Calculations on Cs$_{2}$P$_{2}$S$_{6}$ (Immm) with r²SCAN+rVV10 yield a phonon cutoff frequency of 688 1/cm, a highest zone-center longitudinal optical phonon frequency of 688 1/cm, an average phonon frequency of 231 1/cm, a Debye temperature from the mean phonon frequency of 442 K, a max. phononic bandgap width of 103 1/cm and a zero-point vibrational energy of 42.9 meV per atom.

Calculations on zirconium tungstate (P2$_{1}$3) with r2SCAN yield a phonon cutoff frequency of 1040 1/cm, an average phonon frequency of 379 1/cm, a Debye temperature from the mean phonon frequency of 727 K, a max. phononic bandgap width of 327 1/cm, a zero-point vibrational energy of 70.5 meV per atom and a heat capacity per unit mass at constant volume and 298 K of 0.348 J/g·K. Measurements on ZrW2O8 (P213) find a Debye temperature of 311 K (calorimetric, low-temperature heat capacity).